{"compound": "BiSbSe3", "system": "sheet, -2% biaxial strain in its plane", "method": "GGA-PBE", "EA [eV]": 4.75}
{"compound": "orthorhombic V2WMoTe8", "space_group": "Pmm2", "system": "+1.5% biaxial strain in the (010) plane, other dimensions held", "method": "rev-vdW-DF2", "average of the two in-plane principal stresses (tension taken as positive) [GPa]": 2.083}
{"compound": "tetragonal MnFe3PdNi3", "space_group": "P4mm", "method": "PET-OMat-S (machine-learned potential)", "remark": "without LO-TO splitting", "maximum zone-center phonon frequency (no LO-TO splitting) [1/cm]": 268}
{"compound": "orthorhombic silicon(IV) oxide", "space_group": "Pccn", "method": "GGA-PBEsol", "volume [Å³/atom]": 13.8, "experiment": "SiO2 (P3121): volume 12.58 Å³/atom (diffraction)"}
{"compound": "monoclinic VSnSe4", "space_group": "P2/m", "system": "+2.4% uniaxial strain along [001]", "method": "PBE+D3(BJ)", "near-Fermi-level density of states (DOS, window half-width ≈ 0.2 eV) [states/eV per atom]": 0.566, "spin polarisation near the Fermi level [%]": 37.97, "highest spin magnetic moment among all atomic sites [Bohr magnetons]": 0.837, "E_strain [meV/atom]": 3.648, "uniaxial stress (tension positive) [GPa]": 2.103}
{"compound": "rhombohedral AgNaCl2", "space_group": "R-3m", "method": "GW (G0W0@PBE)", "calculated band gap [eV]": 4.45}
{"compound": "monoclinic Ta6WSi7", "space_group": "C2/m", "method": "GGA-PBEsol", "volume [Å³/atom]": 15.7}
{"compound": "monoclinic CoVF5", "space_group": "C2/c", "method": "r2SCAN meta-GGA", "net spin moment [Bohr magnetons per atom]": 0.14}